DFT results

[DFT (PBEsol)] TaLaBa2O6 (R-3): electron effective mass = 0.80 m_0
[DFT (PBEsol)] Li2TaNbO6 (C2), -0.5% biaxial strain in the (100) plane: electron effective mass = 1.54 m_0
[LAK] AlGaIn2O6 (Cm), +2% biaxial strain parallel to (001), zero out-of-plane strain: electron effective mass = 0.25 m_0
[PBEsol+D3(BJ)] wurtzite zinc(II) sulfide (P63mc), -3.6% strain along [11-20], no Poisson relaxation: electron effective mass = 0.18 m_0 [expt.: unstrained ZnS (P63mc): electron mass 0.28 m_e (experimental value quoted from Madelung's 1992 compilation)]
[optB88-vdW] Ga3AlN4 (Cm), on the lattice of In3AlN4: electron effective mass = 0.06 m_0
[r2SCAN meta-GGA] MoW3S8 (Imm2), (010)-plane biaxial strain: -2% (remark: doubtful): electron effective mass = 0.47 m_0
[GLLB-SC] LiC (Immm) (remark: doubtful): electron effective mass = 0.76 m_0
[rev-vdW-DF2] PbSnCl4 (P2/m): electron effective mass = 0.53 m_0
[r2SCAN meta-GGA] Sn2OF2 (C2/m): electron effective mass = 0.78 m_0
[PBE+D3(BJ)] SnSiO4 (Pmmm): electron effective mass = 0.23 m_0
[DFT (PBEsol)] AlInYN3 (P21), sheared by +1.2% between the [100] and [010] axes: electron effective mass = 0.37 m_0
[PBE+D3(BJ)] HgCdBr4 (C2/m): electron effective mass = 0.29 m_0
[DFT-LDA] Cd5Se2Te3 (I-4m2): electron effective mass = 0.04 m_0
[r2SCAN meta-GGA] Zr2SrBaO6 (Imm2), P = 20 GPa: electron effective mass = 0.66 m_0
[LAK] Zn4PbSe5 (R3m): electron effective mass = 1.01 m_0
[DFT-LDA] Zn5Ge3O8 (Cm), P = 1 GPa: electron effective mass = 0.21 m_0